| Formula | Symmetry | System | Theory | Remark | Result | experiment |
|---|---|---|---|---|---|---|
| Cu3 Pd4 Sn2 | C2/m | +2% (100) biaxial strain | HISS | - | N(E) within ~0.2 eV of E_F 0.218 states/eV per atom; mean biaxial stress (tension positive) 4.408 GPa | - |
| LiNbO3-type TiMnO₃ | - | under 10 GPa | r²SCAN | - | magnetic moment 0.00 μ_B/atom | - |
| Sn2GeSSe5 | P3m1 | - | r2SCAN+rVV10 | - | formation energy per atom -0.34 eV per atom | - |
| Bi1 O2 Y2 | I4/mmm | +3.6% uniaxial deformation along [100], cell otherwise fixed | LDA | doubtful | E_strain 10.50 meV/atom | - |
| Al1 Bi1 H1 Rb1 | R3m | - | r²SCAN | - | G_Hill 15.53 GPa; E_VRH 38.57 GPa; single-crystal elastic constant C11 56.53 GPa; single-crystal elastic constant C12 20.75 GPa; single-crystal elastic constant C13 8.68 GPa | - |
| N | P21 | at 1 GPa | rev-vdW-DF2 | - | atomic volume 17.6 A^3/atom | - |
| C14H4Cl6N4 | P-1 | - | HSE06+D3(BJ) | doubtful | hole effective mass (harmonic mean over directions) 3.477 m₀ | - |
| CuAlTe2 | I-42d | -1.5% biaxial strain in the (001) plane | HSE06 | - | (001) out-of-plane strain 1.645 % | - |
| Al1 Pt6 Ti1 | P4/mmm | - | PET-MAD-S 1.6 (machine-learned potential) | - | formation energy per atom -0.85 eV per atom | - |
| Ag3 Ni1 | P4/nmm | - | MS2 | doubtful: it includes the strain energy of another functional's geometry | formation energy per atom 0.09 eV per atom | - |
| As3 Ga4 In1 Sb2 | R3m | - | PBEsol | - | atomic volume 26.1 A^3/atom | - |
| Ti5C2N3 | Immm | +1.5% biaxial strain in the (001) plane | r²SCAN | - | cell parameter a 3.065 Å; lattice parameter b 4.332 Å; lattice parameter c 14.99 Å; density ρ 5.095 g cm⁻³; average nearest-neighbour interatomic distance 2.129 Å; shortest Ti nearest-neighbour distance 2.118 Å | - |
| Au4 Ge2 Mn1 Ni1 S8 | Amm2 | - | PBEsol | - | density ρ 6.707 g cm⁻³; average nearest-neighbour interatomic distance 2.272 Å; cell parameter a 7.611 Å; lattice parameter b 7.517 Å; lattice parameter c 11.28 Å; mean Au-site bond distance (CN = 4) 2.464 Å | - |
| RbPbI3 | R-3c | - | PBEsol | without LO-TO splitting | highest Γ-point phonon frequency 115 cm⁻¹ | - |
| Ge1 Si5 | P3̄m1 | +1% [0001] uniaxial strain | r²SCAN | - | hole effective mass (harmonic mean over directions) 0.201 m₀; E_strain 1.179 meV/atom; uniaxial stress (tension positive) 1.863 GPa | - |
| Ir7Ge | Fm-3m | - | WC | - | computed energy band gap 0.00 eV | - |
| Cu2 Hg1 Se1 Si1 Te3 | Cm | - | SevenNet-0 (machine-learned potential) | - | G_Hill 11.43 GPa; E_VRH 31.75 GPa; VRH Poisson's ratio 0.389; longitudinal acoustic velocity (polycrystalline average) 3.179 km s⁻¹; polycrystalline transverse sound velocity 1.356 km s⁻¹; θ_D from the mean sound velocity 151.5 K | - |
| Ga2 In1 Se2 Te1 | - | ultrathin sheet | LDA | doubtful | ionisation energy 5.26 eV | - |
| CuBSSe | Cc | +0.8% biaxial strain in the (100) plane | HSE06 | - | computed smallest direct gap 2.394 eV; median optical transition energy 6.743 eV; E_strain 1.382 meV/atom; mean biaxial stress (tension positive) 1.779 GPa | - |
| Cd1 Cl3 | C2 | - | PET-OMAD-S (machine-learned potential) | - | formation energy per atom -0.78 eV per atom | - |
| Ge3 Pb1 Si1 Sn1 | Cm | ordered Cm structure with 57% unlike-atom pairs | PBEsol | doubtful: it relaxed to a cell whose proportions differ from the given one's by over 8% | atomic volume 26.8 A^3/atom | - |
| Al1 Ge1 O6 Ta1 | P4₂nm | - | r²SCAN | - | formation energy per atom -2.75 eV per atom | - |
| H6 Rb2 Si1 | Fm3̄m | - | r2SCAN0 | - | computed energy band gap 4.15 eV | - |
| Sc6Zn6SnPb2 | C2/m | - | SevenNet-l3i5 (machine-learned potential) | - | formation energy per atom -0.42 eV per atom | - |
| WC | I41/amd | - | PBEsol | - | atomic volume 11.1 A^3/atom | WC (P-6m2): volume = 10.38 Å³/atom (diffraction) |
| Mg3Hg2S5 | I-4m2 | - | PBEsol | - | atomic volume 23.7 A^3/atom | - |
| C3 Ge3 Pb1 Si5 | P3m1 | - | PET-MAD-S 1.6 (machine-learned potential) | without LO-TO splitting | highest Γ-point phonon frequency 829 cm⁻¹ | - |
| Ag3 Pt6 Ru1 | P3m1 | - | r²SCAN | - | N(E) within ~0.2 eV of E_F 0.927 states/eV per atom | - |
| CoPS | P213 | - | r²SCAN | - | atomic volume 13.1 A^3/atom | - |
| C₇H₁₀O₅ | P1 | under 3 GPa | r2SCAN+D3(BJ) | - | computed smallest direct gap 5.280 eV | - |
| C3 Sn2 Zr5 | R3̄m | - | vdW-DF3-opt1 | - | N(E) within ~0.2 eV of E_F 0.293 states/eV per atom | - |
| C18H18Br2N2O2 | P-1 | at 2 GPa | rVV10 | - | atomic volume 9.0 A^3/atom | C18H18Br2N2O2 (P-1) at ambient pressure: volume = 10.70 Å³/atom (296 K, diffraction) |